Computed values

## Sr4Ti3O10 [I4/mmm]
r2SCANh results
computed band gap: 3.1 eV
measured: Sr4Ti3O10 (I4/mmm): band gap 3.39 eV (film, 49.3 nm, in the basal plane, ellipsometry and reflectivity)

## Bi$_4$ZnO$_9$ [P2/c, #13]
hybrid DFT (HSE06) results
computed band gap: 2.4 eV

## Mo$_5$Cr$_{11}$ [Pm, #6]
DFT-LDA results
computed band gap: 0.0 eV

## PbAlIO6 [P312]
r2SCAN+rVV10 results
computed band gap: 2.4 eV

## carlfriesite (CaTe$_3$O$_8$)
DD-r2SCANH with spin-orbit coupling results
computed band gap: 4.4 eV

## C5A3 (C5A3)
hybrid DFT (HSE06) results
computed band gap: 6.0 eV

## AgGaTe2 [I-42d]
DD-RSH-CAM with spin-orbit coupling results
computed band gap: 1.3 eV
measured: band gap 1.32 eV

## SrI$_4$ [C2/m, #12]
hybrid DFT (HSE06) results
computed band gap: 2.5 eV

## Ga$_4$As$_3$N [P-43m, #215]
DFT (r2SCAN) results
computed band gap: 0.0 eV

## La$_2$ZnPtO$_6$ [P2$_1$/c, #14]
hybrid DFT (HSE06) results
computed band gap: 3.4 eV

## RuAs$_{12}$O$_{20}$ [I23, #197], start: HSE06
GW (G0W0 from HSE06) results
computed band gap: 2.7 eV

## Bi2W3O12 [P21/c], start: r²SCAN
GW (G0W0 from r2SCAN) results
computed band gap: 5.0 eV